crystal, space group, experiment, theory, remark, result
Ba3SrSn4O12, Pmm2, -, DFT-PBEsol, -, volumetric mass density 6.938 g cm⁻³; mean distance to the closest neighbouring atom 2.190 Å; lattice parameter along the a axis 5.819 Å; b 8.209 Å; unit-cell edge length c 5.845 Å; mean bond length at the Sr site for 5-fold coordination 2.703 Å
trigonal Al3In3SbP2As3, P31m, -, DFT-PBE, -, volumetric mass density 4.383 g cm⁻³; mean distance to the closest neighbouring atom 2.519 Å; lattice parameter along the a axis 7.263 Å; unit-cell edge length c 6.916 Å; mean bond length at the P site for 4-fold coordination 2.483 Å; mean bond length at the Sb site for 4-fold coordination 2.758 Å
MgCdO2, P-4m2, -, DFT-PBEsol, -, volumetric mass density 5.051 g cm⁻³; mean distance to the closest neighbouring atom 2.037 Å; mean bond length at the Cd site for 4-fold coordination 2.181 Å; mean bond length at the Mg site for 4-fold coordination 1.989 Å
monoclinic Sn3Si3Ge2, Cm, -, DFT-r2SCAN, -, volumetric mass density 4.669 g cm⁻³; mean distance to the closest neighbouring atom 2.515 Å; lattice parameter along the a axis 15.62 Å; b 4.155 Å; unit-cell edge length c 7.231 Å; β (conventional cell) 117.4 degrees
monoclinic SnTiO4, P2_1/c, -, DFT-PBE, -, volumetric mass density 6.005 g cm⁻³; mean distance to the closest neighbouring atom 2.002 Å; lattice parameter along the a axis 5.039 Å; b 5.033 Å; unit-cell edge length c 5.029 Å; β (conventional cell) 91.22 degrees
monoclinic NbHfO4, Pc, -, DFT-PBE, -, volumetric mass density 8.185 g cm⁻³; mean distance to the closest neighbouring atom 2.074 Å; lattice parameter along the a axis 5.104 Å; b 5.140 Å; unit-cell edge length c 5.298 Å; β (conventional cell) 101.7 degrees
Sr2ZrTiO6, Fm-3m, -, DFT-PBE, -, volumetric mass density 5.108 g cm⁻³; mean distance to the closest neighbouring atom 2.161 Å; lattice parameter along the a axis 8.111 Å; mean bond length at the Sr site for 12-fold coordination 2.868 Å
Hf3SiO8, Immm, -, DFT-PBEsol, -, volumetric mass density 8.567 g cm⁻³; mean distance to the closest neighbouring atom 1.909 Å; lattice parameter along the a axis 6.169 Å; b 6.558 Å; unit-cell edge length c 6.626 Å; mean bond length at the Si site for 6-fold coordination 1.843 Å
tetragonal Pb2BiLa, P4/mmm, -, DFT-r2SCAN, -, volumetric mass density 10.26 g cm⁻³; mean distance to the closest neighbouring atom 3.441 Å; lattice parameter along the a axis 4.866 Å; unit-cell edge length c 5.212 Å; mean bond length at the Pb site for 12-fold coordination 3.524 Å; mean bond length at the Bi site for 12-fold coordination 3.524 Å
monoclinic In5Al3N4P4, Cm, -, DFT (LDA), -, volumetric mass density 4.925 g cm⁻³; mean distance to the closest neighbouring atom 2.093 Å; lattice parameter along the a axis 12.69 Å; b 7.301 Å; unit-cell edge length c 7.410 Å; β (conventional cell) 124.9 degrees
orthorhombic SnV3O8, Immm, -, DFT-PBE, -, volumetric mass density 5.189 g cm⁻³; mean distance to the closest neighbouring atom 1.948 Å; lattice parameter along the a axis 5.975 Å; b 6.510 Å; unit-cell edge length c 6.574 Å; mean bond length at the V site for 6-fold coordination 1.946 Å
rhombohedral Co12IrFe, R-3, -, DFT-PBEsol, -, volumetric mass density 10.53 g cm⁻³; mean distance to the closest neighbouring atom 2.436 Å; lattice parameter along the a axis 6.555 Å; unit-cell edge length c 12.15 Å; mean bond length at the Ir site for 12-fold coordination 2.508 Å; mean bond length at the Fe site for 12-fold coordination 2.476 Å
2H-WSe2, P6_3/mmc, density = 9 g/cm³ (hexagonal), rev-vdW-DF2, doubtful, volumetric mass density 9.171 g cm⁻³
tetragonal Ga2InAlAs4, P-42m, -, DFT-r2SCAN, -, volumetric mass density 4.997 g cm⁻³; mean distance to the closest neighbouring atom 2.487 Å; lattice parameter along the a axis 5.774 Å; unit-cell edge length c 5.790 Å; mean bond length at the Ga site for 4-fold coordination 2.473 Å; mean bond length at the Al site for 4-fold coordination 2.469 Å
BaSrZr2O6, Pmn21, -, DFT-PBE, -, volumetric mass density 5.706 g cm⁻³; mean distance to the closest neighbouring atom 2.218 Å; lattice parameter along the a axis 8.344 Å; b 5.928 Å; unit-cell edge length c 5.923 Å; mean bond length at the Sr site for 8-fold coordination 2.789 Å
tetragonal Ca2Rb4CsAs3, I4/mmm, -, DFT-PBE, -, volumetric mass density 3.416 g cm⁻³; mean distance to the closest neighbouring atom 3.429 Å; lattice parameter along the a axis 5.454 Å; unit-cell edge length c 25.48 Å; mean bond length at the Rb site for 11-fold coordination 3.772 Å; mean bond length at the Cs site for 11-fold coordination 3.778 Å
monoclinic Zn3Be2SeSTe3, Pm, -, DFT-PBE, -, volumetric mass density 4.942 g cm⁻³; mean distance to the closest neighbouring atom 2.385 Å; lattice parameter along the a axis 7.039 Å; b 4.076 Å; unit-cell edge length c 16.75 Å; β (conventional cell) 98.00 degrees
orthorhombic Al5In3As8, Amm2, -, DFT (LDA), -, volumetric mass density 4.658 g cm⁻³; mean distance to the closest neighbouring atom 2.470 Å; lattice parameter along the a axis 4.086 Å; b 16.33 Å; unit-cell edge length c 11.53 Å; mean bond length at the Al site for 4-fold coordination 2.452 Å
AlIn2Ga9N12, P31m, -, DFT-PBEsol, -, volumetric mass density 6.113 g cm⁻³; mean distance to the closest neighbouring atom 1.946 Å; lattice parameter along the a axis 5.597 Å; unit-cell edge length c 10.53 Å; mean bond length at the In site for 4-fold coordination 2.107 Å; mean bond length at the Al site for 4-fold coordination 1.879 Å
Mg2Zn5CdO8, Pm, -, DFT-r2SCAN, -, volumetric mass density 5.174 g cm⁻³; mean distance to the closest neighbouring atom 1.977 Å; lattice parameter along the a axis 5.668 Å; b 3.261 Å; unit-cell edge length c 10.86 Å; β (conventional cell) 100.0 degrees
orthorhombic Ru6NbTaTi4, Amm2, -, DFT-PBEsol, -, volumetric mass density 10.16 g cm⁻³; mean distance to the closest neighbouring atom 2.656 Å; lattice parameter along the a axis 3.082 Å; b 6.153 Å; unit-cell edge length c 18.46 Å; mean bond length at the Ta site for 8-fold coordination 2.674 Å
orthorhombic Y2S3, Pbcn, "Y2S3 (monoclinic, P21/m): density = 3.87 g/cm³ (theoretical density)", DFT-PBEsol, -, volumetric mass density 3.848 g cm⁻³; mean distance to the closest neighbouring atom 2.685 Å; lattice parameter along the a axis 9.806 Å; b 6.808 Å; unit-cell edge length c 7.083 Å; mean bond length at the S site for 4-fold coordination 2.725 Å
tetragonal GaInTl2Se4, I-42m, -, DFT-PBE, -, volumetric mass density 6.563 g cm⁻³; mean distance to the closest neighbouring atom 2.722 Å; lattice parameter along the a axis 8.248 Å; unit-cell edge length c 6.764 Å; mean bond length at the In site for 4-fold coordination 2.645 Å; mean bond length at the Ga site for 4-fold coordination 2.474 Å
Ta6CN2, P312, -, DFT-PBE, -, volumetric mass density 15.28 g cm⁻³; mean distance to the closest neighbouring atom 2.170 Å; lattice parameter along the a axis 5.345 Å; unit-cell edge length c 4.944 Å; mean bond length at the N site for 6-fold coordination 2.171 Å; mean bond length at the C site for 6-fold coordination 2.175 Å
tetragonal HfSiO4, I4_1/amd, "density = 7 g/cm³ (tetragonal, 298 K), a = 6.572, c = 5.963 Å (zircon-type tetragonal, earlier structure determination)", DFT-PBEsol, -, volumetric mass density 7.003 g cm⁻³; mean distance to the closest neighbouring atom 1.710 Å; unit-cell edge length c 5.961 Å; mean bond length at the Hf site for 8-fold coordination 2.176 Å
monoclinic TaLiO3, C2/m, "TaLiO3 (3m, R3c): density = 7.45 g/cm³ (single crystal)", DFT-PBEsol, -, volumetric mass density 6.562 g cm⁻³; mean distance to the closest neighbouring atom 1.987 Å; lattice parameter along the a axis 5.056 Å; b 9.580 Å; unit-cell edge length c 5.052 Å; β (conventional cell) 102.7 degrees
trigonal Mg4I7Br, P3m1, -, PBE+D3(BJ), -, volumetric mass density 4.506 g cm⁻³; mean distance to the closest neighbouring atom 2.843 Å; lattice parameter along the a axis 8.169 Å; unit-cell edge length c 6.794 Å; mean bond length at the Br site for 3-fold coordination 2.724 Å; mean bond length at the I site for 3-fold coordination 2.904 Å
monoclinic Ag3Na3K2Se4, Cm, -, DFT-PBE, -, volumetric mass density 3.757 g cm⁻³; mean distance to the closest neighbouring atom 2.774 Å; lattice parameter along the a axis 17.63 Å; b 4.639 Å; unit-cell edge length c 9.798 Å; β (conventional cell) 119.8 degrees
orthorhombic NbTaSc2O8, C222, -, DFT-r2SCAN, -, volumetric mass density 5.145 g cm⁻³; mean distance to the closest neighbouring atom 1.992 Å; lattice parameter along the a axis 5.566 Å; b 10.25 Å; unit-cell edge length c 5.565 Å; mean bond length at the Ta site for 6-fold coordination 1.987 Å
monoclinic Sn2Cu2AgAu2Pd, Pm, -, DFT-PBE, -, volumetric mass density 11.50 g cm⁻³; mean distance to the closest neighbouring atom 2.763 Å; lattice parameter along the a axis 5.308 Å; b 4.588 Å; unit-cell edge length c 5.777 Å; β (conventional cell) 93.45 degrees
YIn3O6, Pc, -, DFT-r2SCAN, -, volumetric mass density 6.899 g cm⁻³; mean distance to the closest neighbouring atom 2.154 Å; lattice parameter along the a axis 5.559 Å; b 5.700 Å; unit-cell edge length c 9.768 Å; β (conventional cell) 124.6 degrees
orthorhombic EuSrSi3Ge, Imm2, -, DFT-PBEsol, -, volumetric mass density 5.098 g cm⁻³; mean distance to the closest neighbouring atom 2.601 Å; lattice parameter along the a axis 4.286 Å; b 4.382 Å; unit-cell edge length c 13.75 Å; mean bond length at the Ge site for 3-fold coordination 2.417 Å